DFT results

## Pb2CdBeS4 in P3m1
LDA results
directional harmonic mean hole mass ⟨1/mh*⟩⁻¹: 1.250 mₑ

## KUCuS3 in Cmcm, +1% uniaxial strain along [001]
HSE06 results
magnetization M: 0.33 μB per atom

## Hf4N3 in C2/m, -1% biaxial strain in the (001) plane
SG4 results
V/N: 12.7 Å3/atom

## NiNb7 in I4/mmm, #139
r²SCAN results
V/N: 17.1 Å3/atom

## PtZn8 in I4/mmm, -1% biaxial strain in the (001) plane
PBEsol results
remark: doubtful
total energy per atom referenced to zero strain: 1.268 meV atom⁻¹

## In4SnSb2Se in Ama2
PET-OMAD-S (machine-learned potential) results
transverse elastic wave velocity in the polycrystal: 1.665 km s⁻¹
Debye temperature derived from elastic moduli: 172.4 K

## SnY4AsS2 in P2/m, #10
HSE06 results
heat of formation: -1.75 eV atom⁻¹

## ilmenite SnCdO3 in R-3, #148
r²SCAN results
mass per unit volume: 7.070 g/cm3
average nearest-neighbor distance: 2.092 Å
a-axis lattice constant: 5.490 Å
c-axis lattice parameter: 15.07 Å
mean bond length between the Cd site and its 6 nearest neighbours: 2.353 Å
experiment: a = 5.453, c = 14.96 Å; SnCdO3 (perovskite type, Pnma): density = 7.615 g/cm³ (X-ray cell volume)

## VNiO4 in C2/m, #12, +1.5% uniaxial strain along [010]
PBEsol+DMFT results
largest persistent d-electron local moment in the paramagnet: 0.834 Bohr magnetons
largest equal-time local magnetic moment of any d shell: 1.448 Bohr magnetons
QP mass enhancement: 2.846

## CuV7 in I4/mmm, #139
MVS results
DOS within ~0.2 eV of EF: 1.075 states/eV per atom

## MgSr2BaTe4 in P-1, #2
HSE06 results
mass per unit volume: 4.869 g/cm3
average nearest-neighbor distance: 3.216 Å
a-axis lattice constant: 9.331 Å
b: 9.352 Å
c-axis lattice parameter: 9.349 Å

## Cd3Mg2Ba in P4/mmm, #123
r²SCAN results
heat of formation: -0.17 eV atom⁻¹

## GeIBr in C2/m, #12
GLLB-SC results
electron effective mass m*: 0.38 mₑ

## PdMn2Sc3 in P4/mmm, #123
MACE-MPA-0 (machine-learned potential) results
remark: without LO-TO splitting
highest Γ-point phonon frequency: 187 cm⁻¹

## TaYN2O in P3_221, #154
r²SCAN results
V/N: 12.5 Å3/atom

## stannite SnCdCu2S4 in I-42m, #121, -1% uniaxial strain along [110]
AM05 results
total energy per atom referenced to zero strain: 0.529 meV atom⁻¹
σ (uniaxial, tension positive): -0.782 GPa

## Cu3SbTe4 in I-42m
r²SCAN results
V/N: 27.9 Å3/atom

## Ni6PtSn in P4/mmm, #123
SOGGA results
remark: doubtful: it includes the strain energy of another functional's geometry
heat of formation: -0.15 eV atom⁻¹

## ScGeNO2 in I2_12_12_1, #24
HSE06 results
calculated E_gap: 2.74 eV

## BiSbOTe2 in Cmc2_1, #36
EV93 results
calculated smallest valence-to-conduction band gap at the same k-point: 0.546 eV

## GaMnCu2 in Fm-3m, #225, spins parallel
LDA results
calculated E_gap: 0.00 eV

## Sc4GeSe3 in Cmmm, #65
r²SCAN results
Debye temperature derived from elastic moduli: 400.0 K

## baddeleyite-type ScOF
HSE06 results
calculated smallest valence-to-conduction band gap at the same k-point: 6.458 eV

## Co3Mn in P4/mmm, #123
r²SCAN results
V/N: 11.5 Å3/atom